Q: What does r2SCAN give for a (010)-oriented surface of WMo₂ intermetallic [Fmmm] (8.9-Å-thick slab)?
A: The work function Φ is 4.73 eV.

Task: estimate the r2SCAN result for P at the O position (next to 2 Ru and 1 W) in tungsten ruthenium oxide (WRuO₄) [Cmmm] (x_P = 25%).
Answer: electronic DOS in a window of about ±0.4 eV centered on the Fermi energy 0.381 states/eV per atom

Task: estimate the PBEsol result for N substituting for O (next to 2 Zr) in Pb2ZrTiO6 [Amm2] (8.33% N).
Answer: cell spin magnetic moment 0.969 Bohr magnetons and max. atomic spin moment ms 0.533 Bohr magnetons

Q: What does PBEsol give for a (110)-oriented surface of rock salt CdO (10.0-Å-thick slab)?
A: The calculated bandgap energy is 0.00 eV.
When CdO (Fm-3m) is measured, the optical gap is 2.3 eV (undoped).

Task: estimate the PBE+D3(BJ) result for a neutral vacancy on the P sublattice in Ga₃PAsSb [P3m1] (24-atom cell, chemical potentials of the pure elements) (remark: doubtful: it includes the strain energy of another functional's geometry).
Answer: E_form 1.74 eV

Task: estimate the PBE result for a neutral vacancy on the Ta sublattice in TaWSi₂C₄ [P3m1] (calculated in a cell of 32 atoms).
Answer: mean outward NN displacement Δr around the defect 0.001 angstrom and largest displacement of a host atom 0.155 angstrom

Task: estimate the revPBE result for the (010) surface of SnGeO4 [P21/c] (4.6 Å film).
Answer: calculated minimum direct energy gap 1.666 eV

Q: What does PBE give for Ta₃ZrNb₂Sn₂ intermetallic [Pmm2] (remark: doubtful: it includes the strain energy of another functional's geometry)?
A: The formation energy from the elements is -0.07 eV per atom.

Q: What does r2SCAN give for a neutral Te vacancy in Pb3Se2Te [Immm] (30-atom cell)?
A: The mean outward NN displacement Δr around the defect is -0.111 angstrom and the largest displacement of a host atom is 0.248 angstrom.

Task: estimate the PBE result for a neutral Ge-on-Si antisite (next to 3 Mo, 5 Si and 2 W) in W2MoGeSi5 [Cm] (27-atom cell).
Answer: electronic DOS in a window of about ±0.4 eV centered on the Fermi energy 0.162 states/eV per atom

Task: estimate the HSEsol result for an isolated sheet of SnGePI.
Answer: calculated bandgap energy 1.44 eV

Q: What does PET-OMat-S (machine-learned potential) give for the (11-20) surface of Si3CGe2 [P3m1] (5.5 Å film)?
A: The specific surface energy is 0.70 J/m^2.

Task: estimate the BLYP result for ruthenium manganese oxide (Ru₃MnO₈) [C2/m].
Answer: electronic DOS in a window of about ±0.4 eV centered on the Fermi energy 0.607 states/eV per atom, spin polarization P close to the Fermi level 4.21 % and max. atomic spin moment ms 2.507 Bohr magnetons

Task: estimate the RPBE result for a (110)-oriented surface of NiRu intermetallic [P4/mmm] (7.2-Å-thick slab).
Answer: calculated bandgap energy 0.00 eV

Q: What does PBEsol give for a neutral In vacancy in InGaTe2 [R-3m] (28-atom cell)?
A: The mean outward NN displacement Δr around the defect is -0.077 angstrom and the largest displacement of a host atom is 0.211 angstrom.

Q: What does PET-OMAD-S (machine-learned potential) give for a neutral Nb antisite on the Si site (site 4 of 4) in titanium niobium silicide (TiNbSi₄) [Amm2] (30-atom cell, chemical potentials of the pure elements)?
A: The E_form is 1.60 eV.

Task: estimate the PBE+D3(BJ) result for 6R-TaSe2 [R3m].
Answer: lattice parameter a 3.433 angstrom, lattice parameter c 36.92 angstrom, mass density 8.957 g/cm3, average nearest-neighbour interatomic distance 2.593 angstrom and mean interlayer spacing ⟨d⟩ 6.154 angstrom
In experiments on it, a = 3.46 Å (6R). In experiments on TaSe2 (α), the density is 8.6 g/cm³.

Task: estimate the MACE-MPA-0 (machine-learned potential) result for Ga₂Al₃As₄Sb [R3m].
Answer: formation energy from the elements -0.37 eV per atom

Task: estimate the HSE06@PBE result for a sheet of α-SnSe [Pnma] (1 layer).
Answer: calculated minimum direct energy gap 1.663 eV
When bulk SnSe (orthorhombic layered Pmcn, Pnma) is measured, the smallest direct gap is 1.05 eV (300 K, polarised white-light reflection/transmission).

Task: estimate the r2SCAN result for Ga2InAsSb2 [P3m1].
Answer: electronic DOS in a window of about ±0.4 eV centered on the Fermi energy 0.060 states/eV per atom

Task: estimate the revPBE result for lanthanum iron silicide (LaFeSi) [P4/nmm] (remark: doubtful: it includes the strain energy of another functional's geometry).
Answer: formation energy from the elements -0.54 eV per atom

Q: What does PBEsol give for the neutral Si self-interstitial in Li₂Si₂O₅ [Ccc2] (calculated in a cell of 36 atoms)?
A: The largest displacement of a host atom is 1.034 angstrom.

Task: estimate the MACE-MPA-0 (machine-learned potential) result for LiSi2N3 [Cmc21].
Answer: mean atomic volume 9.9 Å³ per atom

Q: What does PBEsol give for a neutral vacancy on the Ca sublattice in calcium gallium sulfide (CaGa₂S₄) [Cccm] (calculated in a cell of 28 atoms)?
A: The mean outward NN displacement Δr around the defect is 0.058 angstrom and the largest displacement of a host atom is 0.092 angstrom.

Task: estimate the PET-OMat-S (machine-learned potential) result for As at the Se position in GeSb₂Se₂Te₂ [R3̄m] (substitution level 1/8).
Answer: substitution energy 0.60 eV

Task: estimate the r2SCAN result for ordered Ge₀.₅Si₀.₅O₂ [P321].
Answer: formation energy from the elements -2.39 eV per atom

Q: What does EAM (force field) give for a (001)-oriented surface of Ti₃CuAl₂ intermetallic [P2/m] (6.8-Å-thick slab)?
A: The specific surface energy is 1.07 J/m^2.

Q: What does r2SCAN give for a (001) film of CoNiGeSi (about 9 Å thick (on the ordered crystal's own axes))?
A: The electronic DOS in a window of about ±0.2 eV centered on the Fermi energy is 0.423 states/eV per atom.

Q: What does PBEsol give for GeCSi₆ [Cm]?
A: The calculated bandgap energy is 0.00 eV.

Q: What does r2SCAN give for P substituting for C (site 3 of 4) in Sn2Si3C4Ge [Cm] (1 in 12)?
A: The substitution energy is -0.47 eV.

Task: estimate the PBEsol result for the (11-20) surface of Hf4Al2CN [P-3m1] (8.0 Å film).
Answer: work function Φ 3.31 eV

Task: estimate the r2SCAN result for the (10-11) surface of ThAg2 [P6/mmm] (10.3 Å film).
Answer: work function Φ 3.47 eV